Simulation summary

crystal & symmetry & system & theory & remark & result & measured \\
\hline
SrZnO2 & No. 166 & - & TASK & - & hole conductivity effective mass (directional harmonic mean) 1.554 m_0 & - \\
SnTiCl6 & No. 225 & - & SevenNet-0 (machine-learned potential) & without LO-TO splitting & maximum zone-center phonon frequency (no LO-TO splitting) 305 1/cm & - \\
Rb3MnCl5 & I4/mcm & - & PBEsol & doubtful & effective mass of electrons 6.92 m_0 & - \\
inverse Heusler Fe2CoSi & F-43m & - & r²SCAN & - & elastic constant C12 174.0 GPa; elastic constant C44 163.5 GPa; largest local magnetic moment (spin contribution) 2.825 μB; Voigt-Reuss-Hill Poisson ratio ν_VRH 0.279; polycrystalline longitudinal sound velocity 6.910 km/s; transverse elastic wave velocity in the polycrystal 3.824 km/s & - \\
Na2TiN2 & No. 164 & - & HISS & - & D(E) averaged from about 0.2 eV below to about 0.2 eV above EF 0.166 states/eV per atom & - \\
Ba2PrRuO6 & No. 123 & +4.5% strain applied along the [100] axis & HSE06 & - & calculated energy gap 0.0 eV & - \\
V2FeIr3 & No. 65 & - & PBEsol & - & average volume per atom 13 Å³ per atom & - \\
AlB2-type CrB2 & No. 191 & - & AM05 & - & D(E) averaged from about 0.2 eV below to about 0.2 eV above EF 0.833 states/eV per atom; avg. Fermi velocity vF 2.869 10⁵ m/s; spin polarisation of the electronic states near the Fermi level 26.44 %; largest local magnetic moment (spin contribution) 0.204 μB & ordered moment = 0.5 μB (for Cr, in a cycloidal order, by neutron scattering, on a very thin sample) \\
VAu2 & No. 191 & - & OFR2 & not the ground state; doubtful & calculated energy gap 0.0 eV & - \\
Cr2MoAu12 & No. 87 & - & r²SCAN & - & magnetic moment per atom 0.7 μB/atom & - \\
Ti2Nb2MoNi & P4mm & - & SevenNet-l3i5 (machine-learned potential) & without LO-TO splitting & maximum zone-center phonon frequency (no LO-TO splitting) 218 1/cm & - \\
Ag2ZnSiTe4 & No. 82 & - & PET-OMat-S+D3(BJ) (machine-learned potential) & - & elastic constant C44 20.06 GPa; Voigt-Reuss-Hill Poisson ratio ν_VRH 0.364; polycrystalline longitudinal sound velocity 3.380 km/s; transverse elastic wave velocity in the polycrystal 1.563 km/s; ΘD (elastic) 170.1 K & - \\